Calculated properties

| crystal | space group | case | theory | result | experiment |
|---|---|---|---|---|---|
| Ge3 Si1 | #156 | ε_biax = -1% in the (0001) plane | N12-SX | calculated smallest direct gap 0.930 eV | - |
| Cl2 La2 O1 S3 Sn2 | #6 | in the La2Pb2S3OCl2 lattice | HSE06 | calculated smallest direct gap 2.359 eV | - |
| Ba3 S1 Se2 | #164 | - | HSE06 | calculated smallest direct gap 3.089 eV; harmonic mean of the directional hole effective masses 0.532 m_0 | - |
| AgAlO2 | P63/mmc | +2.25% shear strain between [11-20] and [0001] | PBE0 | calculated smallest direct gap 4.904 eV | - |
| As1 Cd1 I1 Sr1 | #166 | ε_biax = -2% in the (0001) plane | HSE06+D3(BJ) | calculated smallest direct gap 1.840 eV; energy relative to the unstrained structure 6.500 meV atom⁻¹; mean in-plane stress σ∥ (positive = tensile) -1.752 GPa | - |
| O4 Sn1 Sr2 | #64 | - | r²SCAN+D3(BJ) | calculated smallest direct gap 3.845 eV | optical gap 4.6 eV (roughly, at an unstated temperature, by optical absorption) |
| Al4 As4 Cd1 S1 | #160 | ε_biax = -0.5% in the (10-10) plane | HSE06 | calculated smallest direct gap 2.445 eV | - |
| Al1 B2 La1 O6 | #148 | - | HSE12 | calculated smallest direct gap 7.700 eV | - |
| 4H-ZnS | - | under an applied pressure of 5 GPa | HSE06 | calculated smallest direct gap 3.624 eV | ZnS (4H, P63mc) at ambient pressure: band gap 3.85 eV |
| Rb1 Sc1 Te2 | #194 | ε_biax = -0.8% in the (0001) plane | HSE06 | calculated smallest direct gap 2.222 eV | - |
| Ca1 Ga2 S2 Te2 | #5 | - | HISS | calculated smallest direct gap 3.725 eV; harmonic mean of the directional hole effective masses 0.504 m_0; isotropic shear modulus μ (Hill approximation) 16.42 GPa; Young's modulus E in the Hill approximation 42.23 GPa; Poisson's ratio (Voigt–Reuss–Hill average) 0.286; longitudinal wave velocity of the polycrystalline aggregate 3.660 km/s | - |
| Ge1 O4 Sn1 | #65 | ε_biax = +1.5% in the (001) plane | B1WC | calculated smallest direct gap 2.441 eV | - |
| S1 Si2 | #63 | under an applied pressure of 2 GPa | LAK | calculated smallest direct gap 0.451 eV | - |
| Ag2 Cs1 Na1 Se2 | #164 | - | HSE06 | calculated smallest direct gap 1.075 eV | - |
| O1-NiO2 | #164 | +1.6% strain along the [1-100] axis, no transverse cell relaxation | M06-SX | calculated smallest direct gap 3.223 eV | - |
| As1 Ir1 Te1 | #198 | - | HSE06 | calculated smallest direct gap 2.031 eV | - |
| Li7 O6 Ta1 | #146 | ε_biax = -2.25% in the (11-20) plane | HSE06 | calculated smallest direct gap 6.367 eV | - |
| Be1 Cd1 S1 Se1 | #156 | - | PBEsol+D3(BJ) | calculated smallest direct gap 0.872 eV | - |
| Fe1 In1 Ir1 Ti1 | #216 | - | SCAN | calculated smallest direct gap 0.286 eV | - |
| Mn2 O4 Sn1 | #65 | - | PBEsol | calculated smallest direct gap 0.820 eV | - |
| titanite-type CaGe2O5 | #15 | ε_biax = +1% in the (001) plane | PBEsol | calculated smallest direct gap 2.604 eV | - |
| elpasolite Cs2NaInBr6 | - | - | HSE06 | calculated smallest direct gap 3.113 eV | - |
| Cs1 F6 I1 | #148 | ε_biax = +2% in the (10-10) plane | evGW0@r²SCAN | calculated smallest direct gap 7.446 eV | - |
| Bi2 O2 S1 | #164 | ε_biax = +1% in the (0001) plane | TASK | calculated smallest direct gap 2.922 eV | - |